DFT results

[r2SCAN0] 1T-titanium(IV) sulfide: a-axis lattice constant = 3.419 Å, lattice parameter c = 6.033 Å [lab value: a = 3.4, c = 5.69 Å (CdI2 type)]
[BEEF-vdW] thallium selenoiodide (Tl₆SeI₄) (P4/mnc): a-axis lattice constant = 9.772 Å, lattice parameter c = 10.183 Å [lab value: a = 9.18, c = 9.68 Å]
[HSE] orthorhombic barium orthosilicate (Pnma): a-axis lattice constant = 7.497 Å, b = 5.810 Å, lattice parameter c = 10.294 Å [lab value: a = 7.513, b = 5.772, c = 10.225 Å (diffraction, on the paper's own axes)]
[rev-vdW-DF2] aluminium bromide (AlBr₃) (P2₁/c): a-axis lattice constant = 7.480 Å, b = 6.917 Å, lattice parameter c = 10.090 Å, β angle = 96.73 degrees
[MS2] BaV₆O₁₁ (P6₃/mmc): a-axis lattice constant = 5.815 Å, lattice parameter c = 13.279 Å
[AM05] Co2FeSi (Fm-3m): a-axis lattice constant = 5.539 Å [lab value: a = 5.64 Å (298 K)]
[GGA-PBE] brownmillerite dicalcium ferrite: a-axis lattice constant = 5.481 Å, b = 14.816 Å [lab value: a = 5.39, b = 14.68, c = 5.64 Å (diffraction, on the paper's own axes)]
[BLYP] Cs₂AgVS₄ (Fddd): a-axis lattice constant = 6.033 Å, b = 14.815 Å, lattice parameter c = 25.674 Å [lab value: a = 5.846, b = 13.943, c = 24.241 Å (diffraction, on the paper's own axes)]
[revTPSS] Ba₂B₁₀O₁₇ (P1̄) (remark: it relaxed far from the starting structure): a-axis lattice constant = 6.761 Å, b = 10.045 Å, lattice parameter c = 10.235 Å, unit cell angle ∠(b, c) = 75.16 degrees, β angle = 82.58 degrees, unit-cell parameter γ = 72.57 degrees
[vdW-DF2] Ba2In2Se5 (Pbca): a-axis lattice constant = 12.753 Å, b = 14.177 Å, lattice parameter c = 13.755 Å [lab value: a = 12.225, b = 13.657, c = 13.182 Å (diffraction, on the paper's own axes)]
[GGA-PBE] Tl₄Nb₂S₁₁ (P1̄): a-axis lattice constant = 8.201 Å, b = 9.205 Å, lattice parameter c = 13.484 Å, unit cell angle ∠(b, c) = 72.23 degrees, β angle = 89.20 degrees, unit-cell parameter γ = 84.94 degrees
[HSE06+D3] hexagonal Mn₃Ge (P6₃/mmc): a-axis lattice constant = 5.642 Å, lattice parameter c = 4.465 Å [lab value: a = 5.36, c = 4.32 Å (hexagonal DO19)]
[MS2] iridium sesquisulfide (Ir₂S₃) (Pbcn): a-axis lattice constant = 8.462 Å, b = 6.011 Å, lattice parameter c = 6.148 Å
[r²SCAN] σ-Ta₂Al (P4₂/mnm): a-axis lattice constant = 9.893 Å, lattice parameter c = 5.187 Å [lab value: a = 9.828, c = 5.232 Å (Nb2Al type)]
[LAK] Hf₂Au (I4/mmm): a-axis lattice constant = 3.267 Å, lattice parameter c = 11.848 Å [lab value: a = 3.231, c = 11.606 Å (C11b)]
[vdW-DF2] perovskite potassium magnesium trifluoride: a-axis lattice constant = 4.059 Å [lab value: a = 4 Å (perovskite)]
[BLYP] zinc-blende cadmium selenide: a-axis lattice constant = 6.318 Å [lab value: a = 6.05 Å (β (cubic))]
[revTPSS] tantalum pentachloride (TaCl₅) (C2/m) (remark: it relaxed far from the starting structure): a-axis lattice constant = 21.858 Å, b = 19.844 Å, lattice parameter c = 7.153 Å, β angle = 91.39 degrees
[r2SCANh] barium manganese arsenide (BaMn₂As₂) (I4/mmm): a-axis lattice constant = 4.199 Å, lattice parameter c = 13.562 Å [lab value: a = 4.169, c = 13.473 Å (tetragonal ThCr2Si2-type, single crystal, 293 K, single-crystal x-ray diffraction)]
[BLYP] titanium silicocarbide MAX phase: a-axis lattice constant = 3.118 Å, lattice parameter c = 17.864 Å [lab value: a = 3.068 Å]
[vdW-DF2] demicheleite-(I) (bismuth sulfide iodide) (Pnma): a-axis lattice constant = 9.060 Å, b = 4.350 Å, lattice parameter c = 10.988 Å [lab value: a = 8.516, b = 4.176, c = 10.264 Å (powder, 300 K, synchrotron XRD, on the paper's own axes)]
[revTPSS] rutile nickel difluoride (P4₂/mnm): a-axis lattice constant = 4.677 Å, lattice parameter c = 3.073 Å [lab value: a = 4.65, c = 3.084 Å (diffraction)]
[BEEF-vdW] CsYCdSe₃ (Cmcm): a-axis lattice constant = 4.327 Å, b = 16.439 Å, lattice parameter c = 11.283 Å [lab value: a = 4.239, b = 15.819, c = 11.064 Å (153 K, diffraction, on the paper's own axes)]
[GGA-PBEsol] RbPb₂Cl₅ (P2₁/c): a-axis lattice constant = 8.924 Å, b = 7.919 Å, lattice parameter c = 12.491 Å